At the PBEsol level, the (102) surface of Ba2Pd (I41/amd) shows a surface energy γ of 0.45 J m⁻². According to r2SCAN, Ca₃(PO₄)₂ (R3̄m) has a net spin moment of 0.00 μB/atom. According to r2SCAN, ScTaRu₂ (Fm3̄m) has a compression modulus of 220 GPa. At the r2SCAN+rVV10 level, Sc₂SnTe (R3̄m) shows a G-modulus of 35 GPa and a Young modulus of 90 GPa. According to HSE06+D3, SbSiTe3 (R-3) has a calculated minimum direct band gap of 0.71 eV, a ρ of 5.94 g/cm^3 and an energy above the lowest-energy combination of other phases of -22 meV/atom. Measurements on it find a band gap of 0.6 eV (powder, optical absorption edge). According to HSE06, Li₃Sm₃Te₂O₁₂ (Ia3̄d) has a formation energy of -2.40 eV atom⁻¹. At the r2SCAN level, VRuSi (P6₃/mmc) shows a formation energy of -0.53 eV atom⁻¹. According to r2SCAN, Zn₃As₂ (Cmmm) has a ρ of 5.68 g/cm^3, an energy above the lowest-energy combination of other phases of 38 meV/atom, an E_coh of 2.21 eV atom⁻¹ and a DOS at E_F of 0.05 per eV per atom. Measurements on Zn3As2 (phase not stated) find a density of 5.528 g/cm³ (298 K).